Computed values

PET-MAD-S 1.6 (machine-learned potential) run on CdPo (cadmium polonide) (F-43m) finished: volume = 38.0 Å³/atom; vs expt.: volume = 37.01 Å³/atom (diffraction)
HSE06+D3(BJ) run on C6H18B3Cl6N3Ge3 (R3c) finished: volume = 13.1 Å³/atom